Calculated properties

Q: What does PBE give for AlAs₂In₂Sb (P3m1) (at 2 gigapascals)?
A: The lowest optical phonon frequency at Γ (imaginary shown as negative) is 24.20 cm-1.

Q: What does SevenNet-0+D3(BJ) (machine-learned potential) give for Ge₂O₆Sn (C222)?
A: The average volume per atom is 18 A^3/atom.

Task: estimate the PBE result for ordered Ge₀.₂Si₀.₈ (Imma).
Answer: electron effective mass m* 0.25 m₀

Task: estimate the HSE06@PBE result for BiSbO4 (Cmmm).
Answer: theoretical energy gap 1.8 eV

Task: estimate the PBE result for In2TeS (P4/mmm) (remark: doubtful).
Answer: mean magnitude of the group velocity on the Fermi surface 6.991 10⁵ m/s

Q: What does PBE give for AgCuBi2 (Immm)?
A: The formation enthalpy is 0.2 eV atom⁻¹.

Q: What does PET-OMat-S (machine-learned potential) give for N₈Si₅Zr (I4̄)?
A: The lowest optical phonon frequency at Γ (imaginary shown as negative) is 89.24 cm-1.

Task: estimate the PET-OMat-S (machine-learned potential) result for ordered Mg₀.₂₅Hg₀.₇₅S (Pm).
Answer: formation enthalpy -0.4 eV atom⁻¹

Task: estimate the PBE+D3(BJ) result for In₂NP (P6̄m2).
Answer: average volume per atom 24 A^3/atom

Q: What does PBE+D3(BJ) give for AlIn₃NSb₃ (Pmm2) (+1% (001) biaxial strain)?
A: The average volume per atom is 28 A^3/atom.

Q: What does HSE06@PBE give for LiNaNb₂O₆ (R3) ((112̄0) in-plane biaxial strain of +1.5%, no out-of-plane cell relaxation)?
A: The theoretical energy gap is 5.0 eV.

Task: estimate the PBE result for a nanosheet of ordered W₀.₅Mo₀.₅Se₂.
Answer: mean 2D Young's modulus 109.3 N/m

Task: estimate the PBE result for HgAlO2 (R-3m) (at 8 GPa).
Answer: theoretical energy gap 0.0 eV

Q: What does revTPSS give for CuSe (P6₃mc)?
A: The average volume per atom is 20 A^3/atom.
Experimentally, CuSe (P63/mmc) has a volume of 19.31 Å³/atom (diffraction).

Task: estimate the PBE result for ordered Hf₀.₅Zr₀.₅S₂ (I4̄m2).
Answer: G_Hill 23.52 GPa, Young's modulus (Voigt–Reuss–Hill average) 61.55 GPa, elastic constant C11 198.9 GPa, elastic constant C12 38.46 GPa and elastic constant C13 23.76 GPa

Task: estimate the PBE result for O₈WZn₆ (Fm3̄m) (at 2 gigapascals).
Answer: average volume per atom 11 A^3/atom

Task: estimate the MACE-MPA-0 (machine-learned potential) result for AlH₄Na (P4₂/nmc).
Answer: formation enthalpy -0.1 eV atom⁻¹
In experiments on AlH4Na (I41/a), the formation enthalpy is -115.5 kJ/mol (298 K).

Q: What does LDA give for AsCdFSr (P4/nmm)?
A: The electron effective mass m* is 0.17 m₀.

Q: What does PET-OMAD-S (machine-learned potential) give for a sheet of SnSe?
A: The lowest optical phonon frequency at Γ (imaginary shown as negative) is 29.82 cm-1.

Q: What does LDA give for CoFe₂Mn (C2/m) (-1.2% [100] uniaxial strain)?
A: The near-Fermi-level density of states (DOS, window half-width ≈ 0.2 eV) is 0.993 states/eV per atom, the spin polarization near the Fermi level is 38.26 % and the maximum local spin moment is 2.552 μB.

Task: estimate the PET-OMat-S (machine-learned potential) result for berlinite (AlO₄P) (-4.5% [112̄0] uniaxial strain).
Answer: average volume per atom 13 A^3/atom
Experiment gives unstrained AlO4P (P3121) a volume of 12.89 Å³/atom (diffraction).

Task: estimate the LDA result for hcp Ru (P63/mmc) (at 2 GPa).
Answer: near-Fermi-level density of states (DOS, window half-width ≈ 0.2 eV) 0.757 states/eV per atom and mean magnitude of the group velocity on the Fermi surface 7.086 10⁵ m/s

Task: estimate the PW91 result for Hf (Fm-3m).
Answer: near-Fermi-level density of states (DOS, window half-width ≈ 0.2 eV) 1.424 states/eV per atom and mean magnitude of the group velocity on the Fermi surface 4.789 10⁵ m/s

Q: What does r2SCAN+D4 give for Rb (I4₁/amd)?
A: The near-Fermi-level density of states (DOS, window half-width ≈ 0.2 eV) is 0.874 states/eV per atom and the mean magnitude of the group velocity on the Fermi surface is 6.526 10⁵ m/s.

Task: estimate the PBEsol result for AsInV (C2).
Answer: formation enthalpy 0.0 eV atom⁻¹

Q: What does PET-OMat-S+D3(BJ) (machine-learned potential) give for ordered In₀.₂₅Ga₀.₇₅N (P4̄m2)?
A: The G_Hill is 89.18 GPa, the Young's modulus (Voigt–Reuss–Hill average) is 225.5 GPa, the elastic constant C11 is 305.4 GPa, the elastic constant C12 is 46.93 GPa, the elastic constant C13 is 124.0 GPa and the elastic constant C33 is 235.5 GPa.

Q: What does r2SCAN give for Li2PdH4 (I4/mmm)?
A: The average volume per atom is 9 A^3/atom.

Task: estimate the PBEsol result for GeMg₂N₄Si (Pc) (+3% shear, axes [100] and [010]).
Answer: electron effective mass m* 0.30 m₀

Task: estimate the PBEsol result for F₄KNaNi (I4mm) (+2% [110] uniaxial strain).
Answer: maximum local spin moment 1.706 μB, ΔE vs. the undeformed cell 0.786 meV per atom and stress along the uniaxial loading direction (positive for tension) 1.116 GPa

Task: estimate the MACE-MPA-0 (machine-learned potential) result for ReSTe (F4̄3m).
Answer: average volume per atom 22 A^3/atom
Measurements on ReSTe (F-43m) find a volume of 21.19 Å³/atom (diffraction).

Task: estimate the r2SCAN result for IrMoO₅ (Pmma) (+2.4% shear, axes [001] and [010]) (remark: doubtful: the cell may not be fully relaxed).
Answer: average nearest-neighbor distance 1.892 Å and minimum first-shell distance around O 1.840 Å

Q: What does PET-OMat-S+D3(BJ) (machine-learned potential) give for ordered InSe₀.₅S₀.₅ (P6̄m2)?
A: The incompressibility is 31 GPa.